Computed values

| formula | space group | experiment | method | remark | result |
|---|---|---|---|---|---|
| ZrIr2B2 | P31 | - | r²SCAN | - | net magnetization 0.00 μ_B/atom |
| AlGaSiO4 | P63, #173 | - | r2SCAN+rVV10 | - | net magnetization 0.00 μ_B/atom |
| NbNaS3 | Pna21, #33 | - | r2SCAN+rVV10 | - | calculated density 3.45 g/cm^3; energy of cohesion 4.54 eV/atom |
| PdBi2 | Fm-3m | - | GGA-PBEsol | - | 300 K resistivity of 8-nm-wide square nanowires calculated with spin-orbit interaction 34.2 μΩ-cm |
| In3Ca2I7 | Immm, #71 | - | HSE | - | computed minimum direct band gap 1.52 eV |
| CdSrNa2Sb2 | Pmc21, #26 | - | r²SCAN | - | net magnetization 0.00 μ_B/atom |
| WZnMg2N4 | I-42m, #121 | - | r²SCAN | - | atomic volume 12.6 Å^3/atom |
| Cu6P2Se | I4/mmm, #139 | - | PBEsol, at 300 K with vibrations | - | atomic volume at 300 K with phonon contributions (PBEsol) 14.28 Å^3/atom |
| Be2Pd3 | I4/mmm, #139 | - | GGA-PBEsol | - | ρ(300 K) 4.5 μΩ-cm |
| HgAgSI | Pna21, #33 | HgAgSI (low-temperature orthorhombic): density 6.68 g/cm³ (X-ray density) | r2SCAN+rVV10 | - | calculated density 6.70 g/cm^3; energy above the convex hull of competing phases -5 meV atom⁻¹; energy of cohesion 2.37 eV/atom |
| RaGeTeO6 | P312, #149 | - | r²SCAN | - | net magnetization 0.00 μ_B/atom |
| YTlO | P4/nmm, #129 | - | r2SCAN+rVV10 | - | calculated density 8.40 g/cm^3; energy above the convex hull of competing phases 12 meV atom⁻¹; energy of cohesion 5.50 eV/atom; N(EF) 0.32 per eV per atom |
| CrB-type NbB | - | linear thermal expansion coefficient 12.9 10⁻⁶/K (300 to 1300 K) | PBEsol, quasi-harmonic to first order | - | mean linear thermal expansivity at 300 K calculated with the PBEsol functional 4.9 ppm/K; average αL (PBEsol, 300–1000 K) 6.1 ppm/K; thermodynamic Gruneisen parameter γth from PBEsol at T = 300 K 1.47 |
| Li3SbO4 | I4/mmm, #139 | - | r²SCAN | - | net magnetization 0.00 μ_B/atom |
| ZnNiC4N4 | Pccm, #49 | - | r²SCAN | - | net magnetization 0.00 μ_B/atom |
| Ba4N2IBr | R-3m | - | r2SCAN+rVV10 with independent particles and HSE06's gap, where absorption reaches 1 per μm | 0.52 eV above the gap | absorption onset (α = 1 μm⁻¹) 2.44 eV |
| ZrCs2H4F2 | I4/mmm, #139 | - | HSE | - | computed minimum direct band gap 3.08 eV |
| PdTiB | Cmcm, #63 | - | r²SCAN | - | E_form -0.81 eV/atom |
| ThSi2-type YSi2 | - | density 4.39 g/cm³ (tetragonal, theoretical density) | GGA-PBEsol | - | calculated density 4.30 g/cm^3; N(EF) 0.45 per eV per atom |
| BeBaB2O5 | C2, #5 | - | r2SCAN+rVV10 | without LO-TO splitting | highest phonon wavenumber at q = 0 (without LO–TO splitting) 1389 cm⁻¹ |
| PtZnGa | F-43m | - | r²SCAN | - | calculated density 10.61 g/cm^3; energy above the convex hull of competing phases 35 meV atom⁻¹; energy of cohesion 3.87 eV/atom; N(EF) 0.37 per eV per atom |
| HgSn(BO3)2 | R-3 | - | r²SCAN | - | calculated density 6.57 g/cm^3; energy of cohesion 5.24 eV/atom |
| Pt2Mg2Ca | P4/mmm, #123 | - | r²SCAN | - | atomic volume 20.5 Å^3/atom |
| α-TeO2 | - | - | a calculation of effective masses (r2SCAN on HSE06's structure, without spin-orbit coupling) | - | avg. mh* 2.819 m0; electron density-of-states effective mass 2.642 m0; smallest principal value of the conduction-band effective mass tensor 0.992 m0; electron effective mass in the heaviest direction 1.271 m0; splitting between the lowest and next conduction bands at the conduction band minimum 1.14 eV; density of states effective mass of holes mdh 7.104 m0 |
| SrSO4 | P21/c, #14 | SrSO4 (Pnma): static permittivity 11.5 | r2SCAN+rVV10 | - | ε(0) 7.3 |
| InLa3O6 | Cmc21, #36 | - | r²SCAN | - | highest piezoelectric coupling k² for thickness-longitudinal vibration 0.5 %; piezoelectric charge coefficient d33 along the direction of its maximum 4.1 pC/N; maximum longitudinal piezoelectric constant e33 0.37 C/m²; maximum e31,f 0.46 C/m²; maximum longitudinal piezoelectric voltage coefficient 26.5 mV m/N; maximum energy harvesting figure of merit e31,f²/ε 1.3 GPa |
| antiperovskite InSc3N | Pm-3m, #221 | - | GGA-PBEsol | - | calculated density 5.09 g/cm^3; N(EF) 0.46 per eV per atom |
| InGeTe3 | R-3, #148 | - | HSE | - | net magnetization 0.00 μ_B/atom |
| BeB2 | P63mc | BeB2 (phase not stated): density 2.42 g/cm³ (pycnometry) | r²SCAN | - | calculated density 2.22 g/cm^3; energy of cohesion 5.44 eV/atom; N(EF) 0.079 per eV per atom |
| Si4O7S | R3m, #160 | - | r2SCAN+rVV10 | - | atomic volume 22.7 Å^3/atom |
| ZnMgCaP2 | P3m1, #156 | - | a calculation of effective masses (r2SCAN on HSE06's structure, without spin-orbit coupling) | - | effective hole mass mh* along the direction of smallest mass 0.48 m0; largest principal effective mass of holes 0.69 m0; energy separation between the highest and second-highest valence bands at the VBM k-point 0.00 eV; minimum energy separation to the next conduction band for states near the CBM 1.30 eV; smallest energy separation to the next band among states near the valence band maximum 0.00 eV |
| B2 RhSc | - | - | r²SCAN | - | calculated density 7.40 g/cm^3; N(EF) 0.27 per eV per atom |